{"formula": "TaP", "sg": "P-6m2", "xc": "PET-OMAD-S (machine-learned potential)", "bulk modulus [GPa]": 198, "lab value": "TaP (I41md): bulk modulus 225 GPa (synchrotron XRD in a diamond anvil cell)"}
{"formula": "CaAu2ZrS4", "sg": "Pc", "xc": "SevenNet-l3i5 (machine-learned potential)", "bulk modulus [GPa]": 42}
{"formula": "L12 Pd3Fe", "xc": "DFT (r2SCAN)", "bulk modulus [GPa]": 187, "lab value": "bulk modulus 183 GPa (atomically ordered cubic (Cu3Au type), high-pressure powder neutron diffraction)"}
{"formula": "Cu2InAlO4", "sg": "P-3m1, no. 164", "xc": "WC", "bulk modulus [GPa]": 147}
{"formula": "LuFePt", "sg": "Imma, no. 74", "xc": "PET-OMat-S (machine-learned potential)", "bulk modulus [GPa]": 118}
{"formula": "SiGe", "sg": "Imm2, no. 44", "xc": "DFT (r2SCAN)", "bulk modulus [GPa]": 85}
{"formula": "Ca4PBiO", "sg": "I4mm", "xc": "MACE-MPA-0 (machine-learned potential)", "bulk modulus [GPa]": 46}
{"formula": "TiPtS2Se2", "sg": "P2/m, no. 10", "xc": "PBE+D3(BJ)", "bulk modulus [GPa]": 42}
{"formula": "Cd4GeSiO8", "sg": "I-4", "xc": "SevenNet-0 (machine-learned potential)", "bulk modulus [GPa]": 75}
{"formula": "Y3In2Ga3", "sg": "P-6m2, no. 187", "xc": "PET-OMat-S (machine-learned potential)", "bulk modulus [GPa]": 48}
{"formula": "Ga4TeSe3", "sg": "P3m1, no. 156", "xc": "PET-OMAD-S+D3(BJ) (machine-learned potential)", "bulk modulus [GPa]": 38}
{"formula": "Al3Ga2N3As2", "sg": "Cm", "xc": "PET-OMat-S (machine-learned potential)", "bulk modulus [GPa]": 83}
{"formula": "Ni2AsSb", "sg": "Cm, no. 8", "xc": "PET-OMat-S (machine-learned potential)", "bulk modulus [GPa]": 114}
{"formula": "Hg2ZnS2Se", "sg": "Cm, no. 8", "xc": "Stillinger-Weber (force field)", "bulk modulus [GPa]": 66}
{"formula": "Ge5C7", "sg": "P3m1, no. 156", "xc": "DFT-PBE", "bulk modulus [GPa]": 100}
{"formula": "AlFeO3", "sg": "R3c", "xc": "MACE-MPA-0 (machine-learned potential)", "remark": "not the ground state", "bulk modulus [GPa]": 188}